LDA gives Pb3SnO6 (space group R-3) (pressure: 3 GPa) a volume of 13 Å³/atom.
AM05 predicts that Li3Ga (space group Fm-3m) (pressure: 3 GPa) has a volume of 15 Å³/atom.
SCAN+rVV10 predicts that ordered ZnSe0.2Te0.8 (space group Imm2) has a volume of 27 Å³/atom.
r²SCAN gives CdZn7Se2Te6 (space group Pmm2) (-1.6% biaxial strain in the (010) plane) a volume of 27 Å³/atom.
rVV10 gives ordered InSe2.5S0.5 (space group P1) a volume of 29 Å³/atom.
PET-OMat-S+D3(BJ) (machine-learned potential) gives ordered BiSI0.25Cl0.75 (space group P3m1) a volume of 29 Å³/atom.
optPBE-vdW gives K2NiF4-type Ca2SiO4 a volume of 11 Å³/atom. As measured, Ca2SiO4 (P21/c) has a volume of 12.24 Å³/atom (diffraction).
HISS predicts that Ni4LiCu (space group P2/m) (remark: doubtful) has a volume of 12 Å³/atom.
GGA-PBEsol gives cubic Hf3N4 a volume of 11 Å³/atom. In the lab, it shows a volume of 10.75 Å³/atom (diffraction).
HSE gives TiVC (space group I4_1md) a volume of 12 Å³/atom.
LDA predicts that SrNiCu2 (space group R3m) has a volume of 18 Å³/atom.
GGA-PBEsol predicts that CuInSn (space group P2/m) has a volume of 20 Å³/atom.